DFT results

| formula | space group | case | theory | volume [Å³ per atom] | observed |
|---|---|---|---|---|---|
| ScY2AlO6 | C2/m | - | SG4 | 11.2 | - |
| orthorhombic KGaS3 | Cmc21 | - | DFT (PBEsol) | 24.5 | - |
| trigonal Al3BP3Sb | P3m1 | - | r2SCAN meta-GGA | 20.2 | - |
| ilmenite-type zinc metasilicate | - | pressure: 2.5 GPa | DFT (PBEsol) | 8.9 | ZnSiO3 (C2/c) at ambient pressure: volume 11.05 Å³/atom (diffraction) |
| HfZr2Co3Zn3In3 | Imm2 | - | vdW-DF-cx | 15.9 | - |
| orthorhombic TeSe3O8 | Ama2 | - | HSE06+D3(BJ) | 14.7 | - |
| Co7Ge | Fm-3m | - | MACE-MPA-0 (machine-learned potential) | 11.1 | - |
| La4Ni3Ir | Pm | - | r2SCAN meta-GGA | 27.1 | - |